First-principles data

Compound  Symmetry  Case  Theory  Remark  Result  measured
In2AlSb3  I-4m2  -  LDA  -  volume per atom 31 A^3/atom  -
InGa3As3Sb  Pmm2  -  PBE  -  volume per atom 27 A^3/atom  -
intermetallic Mn2PtPd5  P4/mmm  +1.6% (110) biaxial strain  PBEsol  -  a-axis lattice constant 3.856 Å; lattice parameter c 7.845 Å; volumetric mass density 11.92 g/cm^3; ⟨dNN⟩ 2.688 Å; shortest Pt–neighbor distance in the first coordination shell 2.688 Å; maximum first-shell Pt–neighbour separation r_max 2.765 Å  -
Sn2PO4Cl  Ama2  -  PBEsol  -  a-axis lattice constant 13.08 Å; b lattice parameter 8.892 Å; lattice parameter c 4.753 Å; volumetric mass density 4.421 g/cm^3; ⟨dNN⟩ 1.886 Å; shortest O–neighbor distance in the first coordination shell 1.538 Å  a = 13.52, b = 8.673, c = 4.74 Å (diffraction, on the paper's own axes)
YSc2In2N5  R3m  +3% biaxial strain in the (0001) plane  PBEsol  -  orientationally averaged effective hole mass (harmonic average) 0.602 mₑ  -
WMoS3Se  P3m1  -1.5% strain applied along the [0001] axis  GFN1-xTB (tight binding)  doubtful: it relaxed to a cell whose proportions differ from the given one's by over 8%  calculated bandgap 0.7 eV  -
CoF2  P42/mnm  -0.8% biaxial strain in the (001) plane  PBEsol  -  magnetic moment 1.0 μB/atom  -
Hf2SnSiO8  Pmmm  -  LAK  doubtful: it includes the strain energy of another functional's geometry  formation energy per atom -3.0 eV/atom  -
K2N2O3S3  Pm  -  revPBE  -  volume per atom 23 A^3/atom  -
intermetallic TaVCo4  F-43m  -1.2% strain applied along the [001] axis  LDA  doubtful  magnetic moment 0.0 μB/atom  -
Mg2TiSiO6  R3  under an applied pressure of 3 GPa  PBE  -  calculated minimum direct band gap 3.465 eV  -
MgHg2ZnSe4 (magnesium mercury zinc selenide)  I-42m  -  PBEsol  doubtful: the gap is so narrow that the bands may be inverted  me* 0.04 mₑ  -